Computed values

LaBiAl2O6 (P4_2/mcm) by PBEsol (remark: doubtful: it includes the strain energy of another functional's geometry) => formation energy -2.8 eV atom⁻¹
Al2AsSb (P4/mmm), at 1 GPa by r2SCAN => cell volume per atom 21 A^3/atom
HfSn3O8 (C222) by PBEsol (remark: without LO-TO splitting) => highest optical phonon frequency at Γ 756 cm^-1
CuPt-ordered Ga2PAs (R3m) by HSE06 => computed lowest direct band-gap energy E_dir 1.632 eV [experiment: GaP0.5As0.5 (alloy, F-43m): smallest direct gap 2.04 eV (polycrystal, 1e+17 carriers per cm³, 300 K, electroreflectance)]
A7 Sb, biaxial ε_∥ = +2.25%, (11-20) plane by PBEsol => cell volume per atom 31 A^3/atom [experiment: unstrained Sb (R-3m): volume 29.96 Å³/atom (4 K, diffraction)]
Sn3SeTe2 (P-3m1) by PBEsol (remark: without LO-TO splitting) => highest optical phonon frequency at Γ 142 cm^-1
Hg2BrI (I4mm), (110)-plane biaxial strain: +3%, cell clamped out of plane by LDA => m_e* 0.28 m0
NiO (R-3m), +2.4% uniaxial strain along [0001] by revPBE => largest atomic spin magnetic moment 1.341 Bohr magnetons [experiment: unstrained NiO (rhombohedral, R-3m): ordered moment 2 μB (for Ni, neutron diffraction)]
GaAlP2 (P3m1) by PBE => incompressibility 80 GPa
InMnO3 (P63/mmc) by PBE (remark: doubtful) => largest atomic spin magnetic moment 3.606 Bohr magnetons [experiment: InMnO3 (P63cm): ordered moment 3.25 μB (for Mn, at 1.5 K, by neutron diffraction, on a powder)]
Cu2AgIn (F-43m), on the lattice of Li2AgIn by PBEsol => average nearest-neighbor distance ⟨d_NN⟩ 2.807 angstrom, average distance from the Cu site to its 8 nearest neighbors 2.807 angstrom
Sn2GeSi (P-4m2) by MACE-MPA-0 (machine-learned potential) => elastic stiffness c44 29.56 GPa, isotropic Poisson ratio (VRH) 0.332, estimated Vickers hardness (empirical correlation) 3.561 GPa, polycrystalline longitudinal elastic wave velocity v_l 4.309 km s⁻¹, transverse sound velocity v_t of the polycrystalline aggregate 2.163 km s⁻¹, elastic-constant Debye temperature T_D 238.3 K
Cr6GaPb (Pm-3) by PBE => mass per unit volume 9.088 g/cm³, average nearest-neighbor distance ⟨d_NN⟩ 2.239 angstrom, lattice parameter along the a axis 4.756 angstrom, average Cr-site bond length (first coordination sphere) 2.098 angstrom
Cu2Ga2S3Se (C2), C2 configuration, 42% heteroatomic pairs by PET-OMat-S+D3(BJ) (machine-learned potential) => cell volume per atom 19 A^3/atom
AuCuSn2 (P-3m1), uniaxial strain ∥ [1-100]: -0.75% by PBE (remark: doubtful: the k-mesh, or the interpolation on it, may be too coarse) => electronic density of states near the Fermi level (within about 0.2 eV) 0.341 states/eV per atom, mean Fermi velocity ⟨v_F⟩ 11.04 10⁵ m/s
WS3 (P-42_1m), at p = 1 GPa by PBE+D3(BJ) => cell volume per atom 28 A^3/atom